At the DFT (PBE) level, RuZrSi$_2$ in P4/mmm, No. 123 shows an energy of formation of -0.40 eV per atom.
At the DFT-LDA level, VBiTe$_4$ in P$\bar{6}$m2, No. 187 (remark: doubtful: it includes the strain energy of another functional's geometry) shows an energy of formation of -0.05 eV per atom.
According to HSE06@PBE, InGaTe2 in R3m has a calculated smallest direct gap of 0.585 eV.
According to SCAN, HfZr3C4 in C2/m has a calculated band gap of 0.00 eV.
At the PET-MAD-S 1.6 (machine-learned potential) level, Sn$_2$ScAuO$_6$ in Pmm2, No. 25 (P = 7.5 GPa) shows a volume of 12.5 Å³ per atom.
According to DFT (PBEsol), MgLaAlO4 in I4mm has an energy of formation of -2.56 eV per atom.
At the HSE06@PBE level, Al$_2$CS in R3m, No. 160 ([1$\bar{1}$00] axis strained uniaxially by -0.5%) shows a calculated smallest direct gap of 2.759 eV.
At the DFT-LDA level, wurtzite indium arsenide in P6$_3$mc, No. 186 (under biaxial strain of -2.4% in the (11$\bar{2}$0) plane) (remark: without LO-TO splitting) shows a top optical phonon of 224 cm⁻¹. As measured, InAs (P63mc) has a highest zone-centre phonon of 217.2 cm⁻¹ (nanostructure, 78 K, Raman scattering).
At the r2SCAN meta-GGA level, HgCd$_2$Se$_3$ in P3m1, No. 156 shows a volume of 29.2 Å³ per atom.
According to DFT (PBE), GaYN2 in Pmc21 has a lowest optical phonon at the zone centre (negative if imaginary) of 87.07 cm⁻¹.
According to PET-OMAD-S (machine-learned potential), ordered In$_{0.5}$Al$_{0.5}$Sc$_2$Sb$_3$ in Cm, No. 8 has a shear modulus (Hill average) of 5.99 GPa, a Young's modulus (Hill average) of 17.21 GPa, a Poisson's ratio (Hill average) of 0.436, a longitudinal speed of sound in a polycrystal of 3.492 km/s, a transverse speed of sound in a polycrystal of 1.177 km/s and an elastic Debye temperature of 123.5 K.
According to DFT (PBE), zinc-blende boron nitride (under biaxial strain of -0.8% in the (001) plane) has an energy relative to the unstrained cell of 2.177 meV/atom and a mean in-plane stress, positive in tension of -7.211 GPa.
According to r2SCAN+rVV10, SnCdGe$_2$O$_7$ in C2, No. 5 (under biaxial strain of -0.8% in the (001) plane) has a hole mass (harmonic mean over directions) of 2.281 m_e, an energy relative to the unstrained cell of 1.078 meV/atom and a mean in-plane stress, positive in tension of -1.400 GPa.
According to Stillinger-Weber (force field), Hg$_3$Cd$_3$S$_4$Se$_2$ in Cm, No. 8 ([100] axis strained uniaxially by +1.6%) has a volume of 26.1 Å³ per atom.
At the GW (G₀W₀@PBE) level, hexagonal zinc telluride in P6$_3$mc, No. 186 shows a calculated smallest direct gap of 2.339 eV. As measured, ZnTe (P63mc) has a band gap of 2.3 eV (nanostructure, micro-photoluminescence of single nanowires at room temperature).
At the DFT (PBE) level, wurtzite Si$_{0.5}$Ge$_{0.5}$ ([1$\bar{1}$00] axis strained uniaxially by +2%) shows an energy relative to the unstrained cell of 3.912 meV/atom and a uniaxial stress, positive in tension of 2.846 GPa.